DFT results

DFT-PBE predicts that CdInAlO$_4$ (11-20) (space group No. 160) (t$_{film}$ = 6.7 Å) has a surface energy of 0.7 J/m².
DFT (LDA) gives an atomically thin sheet of tetragonal SnO (thickness of 3 layers) a theoretical band gap of 0.3 eV. As measured, SnO (P4/nmm) has an optical gap of 4.2 eV (nanostructure, 1 layer, electron energy-loss onset).
SevenNet-0 (machine-learned potential) gives Te$_4$TiGeO$_{12}$ (space group No. 2) a shear modulus (Hill average) of 14.63 GPa, a Young's modulus (Hill average) of 36.07 GPa, a highest zone-centre vibration of the computed cell of 734.0 cm⁻¹, an energy of mixing from Te2GeO6 and Te2TiO6 in the P21/c structure of 1.059 meV/atom, a Poisson's ratio (Hill average) of 0.232 and a longitudinal speed of sound in a polycrystal of 3.023 km/s.
LDA (VWN) gives RuCoAl2 (space group P4/mmm) a density of states within about 0.2 eV of the Fermi level of 0.550 states/eV per atom and a mean Fermi velocity of 3.974 10⁵ m/s.
optB88-vdW predicts that ordered InAs$_{0.5}$P$_{0.5}$ (space group No. 115) has a theoretical gap between filled and empty levels of 0.097 eV.
DFT (LDA) predicts that MgCuAl2 (space group Cmcm) has a density of states within about 0.4 eV of the Fermi level of 0.256 states/eV per atom.
SCAN gives an In$_\text{Mg}$ center in Cd$_3$MgS$_2$Se$_2$ (space group No. 35) (1 in every 4 substituted) a theoretical widest gap near the Fermi level of 1.372 eV and a theoretical gap between filled and empty levels of 0.000 eV.
DFT-PBE gives a Va$_\text{O}^{×}$ center (next to 2 Zr) in Ba$_2$ZrSnO$_6$ (space group No. 123) (30-site supercell, all Δμ = 0 relative to the elemental phases) a formation energy of 6.5 eV.
DFT-PBE predicts that the (100) surface of LaPd2As2 (space group I4/mmm) (8.7 Å film) has a mean distance to the nearest neighbour of 2.640 Å, a distance between the film's outermost nuclei of 7.000 Å and a shortest distance between two atoms of 2.500 Å.
PBE+D3(BJ) gives a Bi$_\text{Te}$ center (next to 1 Mo and 2 W) in W$_3$MoSe$_4$Te$_4$ (space group No. 25) (x_Bi = 25%) (remark: doubtful) a net spin moment of the cell of 0.084 μB and a largest spin moment on one atom of 0.033 μB.
revPBE predicts that LiAg (001) (space group No. 141) (t$_{film}$ = 9.1 Å) (remark: doubtful: it includes the strain energy of another functional's geometry) has a surface energy of 0.6 J/m².
RPBE predicts that W (111) (space group No. 229) (t$_{film}$ = 10.1 Å) has a work function of 4.1 eV. When the (111) surface of W (Im-3m) is measured, the work function is 4.43 eV (single crystal, (111) face, from emission characteristics).
DFT (LDA) predicts that ordered CdAs$_{0.5}$P$_{1.5}$ (space group No. 5) has a mean electron effective mass of 0.27 electron masses.
DFT-r2SCAN predicts that an atomically thin sheet of AlInTeSe (remark: doubtful) has an ionization potential of 5.5 eV.
PET-MAD-S 1.6+D3(BJ) (machine-learned potential) gives InSbSe$_3$ (space group No. 160) a bulk modulus of 39 GPa.
PET-OMat-S (machine-learned potential) predicts that a Ga$_\text{Al}$ center in L21 TiRu$_2$Al (1 in every 8 substituted) has a substitution energy of 0.6 eV.